[SevenNet-l3i5 (machine-learned potential)] La4In3GaO12 (P-1): volume = 14.0 Å³ per atom
[PBEsol] tetragonal BaZn₂AsSb (P4/nmm): volume = 23.6 Å³ per atom
[r²SCAN] trigonal HfZrCTe (P-3m1): volume = 17.9 Å³ per atom
[MACE-MPA-0 (machine-learned potential)] Na2IrO4 (C2/m): volume = 12.7 Å³ per atom
[MACE-MPA-0 (machine-learned potential)] cubic TiTaNbRh (F-43m): volume = 16.5 Å³ per atom
[r²SCAN] tetragonal Ta₅Se₄ (I4/m): volume = 18.6 Å³ per atom
[r²SCAN] tetragonal VB (I4₁/amd): volume = 9.0 Å³ per atom [experimental value: VB (Cmcm): volume 9.43 Å³/atom (diffraction)]
[PBEsol] Fr2ScAgCl6 (Fm-3m): volume = 27.9 Å³ per atom
[PET-OMat-S (machine-learned potential)] Cd4HgSe2Te3 (R3m): volume = 33.8 Å³ per atom
[HSE06] CsZnI3 (C2/m): volume = 47.4 Å³ per atom
[r²SCAN] Ti2Rh4Ni2B (I4/mmm): volume = 12.6 Å³ per atom
[MACE-MPA-0 (machine-learned potential)] SnSeO5 (C2/c): volume = 15.2 Å³ per atom
[HSE06] rhombohedral HgGa₄As₄S (R3m): volume = 23.4 Å³ per atom
[PET-OMat-S+D3(BJ) (machine-learned potential)] orthorhombic K₂LiP (Cmcm): volume = 26.2 Å³ per atom
[SevenNet-l3i5 (machine-learned potential)] tetragonal FePd₃Ni₄ (I4/mmm): volume = 12.8 Å³ per atom
[PET-OMat-S (machine-learned potential)] rhombohedral CsScS₂ (R3m): volume = 26.3 Å³ per atom